1. Mg2Si2PSb3 (space group C2): GGA-PBEsol harmonic mean of the directional hole effective masses 0.199 m_e, Voigt–Reuss–Hill shear modulus 21.31 GPa, Hill-averaged Young's modulus 56.25 GPa, Hill-averaged Poisson ratio 0.320, longitudinal acoustic velocity (polycrystalline average) 4.586 km s⁻¹
2. monoclinic SnTi2S6 (space group C2/m, monoclinic): LDA volume 20 Å^3/atom
3. tetragonal InBi (space group P4/nmm, tetragonal): WC density of states N(E) averaged over approximately EF ± 0.2 eV 0.271 states/eV per atom, Fermi velocity averaged over the Fermi surface 6.605 10⁵ m/s
4. Co3CuAl2 (space group P4mm), -3% biaxial strain in the (001) plane: GGA-PBEsol softest optical mode frequency at q = 0 (negative if unstable) 135.4 1/cm
5. hexagonal Ni3InSn2 (space group P6/mmm, hexagonal), +3% equibiaxial strain in (0001), other strain components zero: r²SCAN nearest-neighbor distance averaged over all atoms 2.647 Å, minimum first-shell distance around Sn 2.633 Å, longest Sn bond length in the first coordination shell 2.633 Å
6. cubic Cu (space group Fm-3m, cubic), +2% [110] uniaxial strain, lateral dimensions fixed: EAM (force field) strain energy Es 3.155 meV per atom, uniaxial stress (+ tensile, − compressive) 4.198 GPa
7. Ni2B (space group I4/mcm), +2.4% uniaxial strain along [001]: r²SCAN volume 9 Å^3/atom; vs measured: unstrained Ni2B (I4/mcm): volume 8.82 Å³/atom (diffraction)
8. trigonal Ca2HgZn3O6 (space group P3m1, trigonal): r²SCAN harmonic mean of the directional hole effective masses 0.694 m_e
9. orthorhombic CaScZn4 (space group Pmmm, orthorhombic), +2% equibiaxial strain in (001), other strain components zero: r²SCAN+D3(BJ) density of states N(E) averaged over approximately EF ± 0.2 eV 0.521 states/eV per atom, strain energy Es 7.072 meV per atom, avg. in-plane stress (+ = tension) 2.940 GPa
10. monoclinic AuAgS4 (space group P2/c, monoclinic): SCAN (remark: doubtful: it includes the strain energy of another functional's geometry) enthalpy of formation -0.1 eV/atom
11. ZnNi4AlP (space group P4/mmm): WC density of states N(E) averaged over approximately EF ± 0.2 eV 0.668 states/eV per atom
12. rhombohedral Hf3ZrCl8 (space group R3m, rhombohedral): HSE06+D3 mass per unit volume 5.971 g cm⁻³, nearest-neighbor distance averaged over all atoms 2.560 Å, lattice parameter along the a axis 6.646 Å, c-axis lattice parameter 19.85 Å, average bond length from Zr to its 6 closest atoms 2.585 Å, average bond length from Hf to its 6 closest atoms 2.559 Å
13. Co2Al2GaSi (space group Imma): GGA-PBEsol volume 13 Å^3/atom
14. triclinic RbCdIrI3BrCl2 (space group P1, triclinic): r²SCAN enthalpy of formation -1.0 eV/atom
15. rhombohedral La2CoNiSe6 (space group R-3, rhombohedral): GGA-PBEsol density of states N(E) averaged over approximately EF ± 0.2 eV 0.601 states/eV per atom, Voigt–Reuss–Hill shear modulus 18.95 GPa, Hill-averaged Young's modulus 53.19 GPa, elastic modulus C11 129.1 GPa, elastic modulus C12 90.57 GPa, elastic modulus C13 72.12 GPa
16. tetragonal Au6Pd (space group P4/mmm, tetragonal): r²SCAN basal-plane resistivity due to electron-phonon scattering at room temperature 3.778 μΩ-cm, e-ph resistivity at room temperature (I ∥ c) 4.529 μΩ-cm, electron-phonon coupling parameter 0.141, mean free path of electrons at room temperature 34.85 nm